DFT results

## GaAlNAs (No. 160), under uniaxial strain of -1% in the [0001] direction
PBE results
cell parameter a: 3.558 Å
lattice parameter c: 18.07 Å
mass density: 4.668 g/cm3
avg. NN distance rNN: 2.105 Å
minimum distance from Ga to its nearest neighbors: 1.988 Å
distance from gallium to the furthest atom in its first coordination sphere: 1.988 Å

## ordered Ge0.5Si0.5O2 (No. 216)
r²SCAN results
remark: doubtful
directionally averaged hole effective mass (harmonic mean): 1.721 m0

## MgZnAl4O8 (No. 216)
PBE results
G_VRH: 99.64 GPa
Young's modulus (Voigt–Reuss–Hill average): 253.5 GPa
elastic modulus C11: 266.1 GPa
elastic modulus C12: 145.1 GPa
elastic modulus C44: 139.2 GPa

## Au4VO4 (No. 121), under uniaxial strain of +2% in the [001] direction
MACE-MPA-0 (machine-learned potential) results
mean atomic volume: 16.1 Å³ per atom

## LiAlIr4O8 (No. 216)
PBE results
mean atomic volume: 11.3 Å³ per atom

## Sn5GeSi10 (P2), +2% biaxial strain in the (100) plane
PET-MAD-S 1.6 (machine-learned potential) results
energy relative to the unstrained structure: 6.368 meV/atom
average in-plane stress (tensile positive): 2.021 GPa

## ordered Hf0.4Zr0.6O2 (No. 166)
SevenNet-l3i5 (machine-learned potential) results
ΔHf: -3.35 eV/atom

## WMoSSe3, two-dimensional crystal
PBE results
remark: doubtful
CBM depth below vacuum: 3.57 eV

## Ta2NS (No. 38), uniaxial ε_[010] = +2.4%, ε⊥ = 0
PBE results
density of states within about 0.4 eV of the Fermi energy: 0.444 states/eV per atom

## scacchite (manganous chloride)
vdW-DF-C09 results
remark: not the ground state
softest optical mode frequency at q = 0 (negative if unstable): 148.6 cm-1

## Ba2HfTiO6 (No. 225)
r²SCAN results
effective mass of electrons: 0.68 m0

## silver(I) metaphosphate (AgPO3) (No. 160)
PBE results
remark: doubtful: the cell is unstable against strain in DFT
elastic modulus C11: 10.82 GPa
elastic modulus C12: 26.67 GPa
elastic modulus C13: 0.21 GPa
elastic modulus C33: 18.68 GPa
elastic modulus C44: -12.92 GPa

## L10 MnPd (P4/mmm)
LDA results
magnetic moment per atom: 0.00 μB/atom

## cadmium dichloride (CdCl2) (No. 166)
PBE+D3(BJ) results
mean atomic volume: 25.0 Å³ per atom
experimental value: volume 24.94 Å³/atom (diffraction)

## HfGeSi2O8 (No. 44), -1% biaxial strain parallel to (001)
AM05 results
effective mass of electrons: 0.39 m0

## ordered In0.5Ga0.5S, two-dimensional crystal, lattice fixed to that of InGaSe2
PW91 results
remark: doubtful
directionally averaged hole effective mass (harmonic mean): 2.364 m0